Computed values

SnGe5Se2Te4 [No. 8], carbon incorporated on the germanium sublattice (C_Ge) (site 2 of 5), dopant: C, 10% by DFT-PBEsol → a 21.04 Å, b lattice parameter 4.071 Å, c-axis lattice parameter 7.392 Å, ⟨dNN⟩ (dopant site, 6-fold coordination) 2.825 Å, lattice volume change on a per-atom basis -2.212 %
sphalerite ZnSe by DFT-PBE → a 5.737 Å [measured: a = 5.668 Å (sphalerite, 298 K)]
LiAg3O2 [No. 72], cadmium incorporated on the lithium sublattice (Cd_Li), 1/4 substitution by DFT-PBEsol → a 5.989 Å, b lattice parameter 10.01 Å, c-axis lattice parameter 5.735 Å, ⟨dNN⟩ (dopant site, 4-fold coordination) 2.252 Å, lattice volume change on a per-atom basis 5.032 %
GeSi7 [No. 1] by DFT-PBEsol → a 3.863 Å, b lattice parameter 6.679 Å, c-axis lattice parameter 6.680 Å
SnSi3O8 [No. 12] by DFT (LDA) → a 8.507 Å, b lattice parameter 5.657 Å, c-axis lattice parameter 4.326 Å
Mg2SSe [C2/m], under -2.4% of biaxial strain in the (11-20) plane ({110} on the underlying cubic axes) by DFT-PBEsol → a 6.354 Å, b lattice parameter 3.812 Å, c-axis lattice parameter 6.357 Å
Si5C3Ge2 [No. 160] by DFT-PBEsol → a 3.225 Å, c-axis lattice parameter 44.82 Å
Li7VAs4 [C2/c], Si substituting for As (site 2 of 2), 1 in 8 by DFT-PBEsol → a 13.30 Å, b lattice parameter 6.010 Å, c-axis lattice parameter 11.97 Å, ⟨dNN⟩ (dopant site, 8-fold coordination) 2.631 Å, lattice volume change on a per-atom basis 0.580 %
BiSb3Se3Te3 [No. 8], titanium incorporated on the antimony sublattice (Ti_Sb) (site 1 of 3), 1/9 substitution by PBE+D3(BJ) → a 7.209 Å, b lattice parameter 4.167 Å, c-axis lattice parameter 19.39 Å, ⟨dNN⟩ (dopant site, 6-fold coordination) 2.737 Å, lattice volume change on a per-atom basis -1.336 %
VNbCN [No. 160], boron incorporated on the carbon sublattice (B_C), 1/7 substitution by DFT-PBE → a 3.064 Å, c-axis lattice parameter 14.94 Å, ⟨dNN⟩ (dopant site, 6-fold coordination) 2.155 Å, lattice volume change on a per-atom basis 0.492 %
MoSiC2 [No. 156] by DFT-PBE → a 3.118 Å, c-axis lattice parameter 5.575 Å, mass density 5.239 g/cc, average nearest-neighbour interatomic distance 1.938 Å, shortest interatomic distance 1.889 Å
orthorhombic PtSi [Pnma] by DFT-PBEsol → a 5.585 Å, b lattice parameter 3.608 Å, c-axis lattice parameter 5.913 Å, mass density 12.44 g/cc, average nearest-neighbour interatomic distance 2.422 Å, shortest interatomic distance 2.422 Å [measured: a = 5.61, b = 3.6, c = 5.95 Å (powder, X-ray diffraction, on the paper's own axes), density = 12.394 g/cm³ (MnP type, X-ray density)]
Ga2AlAs3 [No. 8], zinc incorporated on the gallium sublattice (Zn_Ga) (site 2 of 2), -1.6% biaxial strain in the (10-10) plane (cubic {211}), 25% Zn substitution by DFT-PBE → a 7.112 Å, b lattice parameter 4.006 Å, c-axis lattice parameter 9.808 Å, ⟨dNN⟩ (dopant site, 4-fold coordination) 2.471 Å, lattice volume change on a per-atom basis -0.151 %
MnBi2S2Te2 [No. 160], tin incorporated on the bismuth sublattice (Sn_Bi) (next to 6 S), dopant: Sn, 25% by rev-vdW-DF2 → a 4.053 Å, c-axis lattice parameter 39.24 Å, ⟨dNN⟩ (dopant site, 6-fold coordination) 2.909 Å, lattice volume change on a per-atom basis -2.316 %
Na3Cr3GeO8 [No. 10] by DFT-PBEsol → a 5.014 Å, b lattice parameter 5.895 Å, c-axis lattice parameter 5.712 Å
TaRuN [No. 129], arsenic incorporated on the nitrogen sublattice (As_N), 1/8 substitution by DFT-PBE → a 2.967 Å, c-axis lattice parameter 9.917 Å, ⟨dNN⟩ (dopant site, 6-fold coordination) 2.792 Å, lattice volume change on a per-atom basis 19.67 %
Cu2OSe [C2], S substituting for Se, 1 in 8 by DFT (LDA) → a 4.429 Å, b lattice parameter 4.419 Å, c-axis lattice parameter 5.732 Å, ⟨dNN⟩ (dopant site, 4-fold coordination) 2.222 Å, lattice volume change on a per-atom basis -0.969 %
Fe3Al [No. 225] by DFT-PBE → a 5.757 Å, mass density 6.770 g/cc, average nearest-neighbour interatomic distance 2.493 Å, shortest interatomic distance 2.493 Å [measured: a = 5.791 Å, density = 6.72 g/cm³ (DO3, listed for Cr-containing Fe3Al (about 5% Cr, minor Mo, Nb, Zr, B))]
SrSi2 [No. 62] by DFT-PBEsol → a 8.455 Å, b lattice parameter 6.401 Å, c-axis lattice parameter 10.92 Å
Fe3SSe2 [No. 156] by PBE+D3(BJ) → a 3.622 Å, c-axis lattice parameter 18.11 Å, mass density 5.773 g/cc, average nearest-neighbour interatomic distance 2.239 Å, avg. interlayer spacing 9.054 Å
MgS [No. 186] by DFT-r2SCAN → a 4.015 Å, c-axis lattice parameter 13.00 Å
Co2B [No. 140], selenium incorporated on the boron sublattice (Se_B), 1/8 substitution by DFT-PBE → a 5.064 Å, c-axis lattice parameter 4.325 Å, ⟨dNN⟩ (dopant site, 10-fold coordination) 2.322 Å, lattice volume change on a per-atom basis 5.662 %
TaP [P-6m2], Te substituting for P, under -1.2% of biaxial strain in the (0001) plane, 5.56% Te by DFT-PBE → a 3.281 Å, c-axis lattice parameter 3.404 Å, ⟨dNN⟩ (dopant site, 6-fold coordination) 2.663 Å, lattice volume change on a per-atom basis 1.019 %
Cu6AlBi [P-6m2] by DFT-PBEsol → a 5.509 Å, c-axis lattice parameter 4.185 Å, mass density 9.317 g/cc, average nearest-neighbour interatomic distance 2.556 Å, average nearest-neighbor distance around Al (CN = 12) 2.690 Å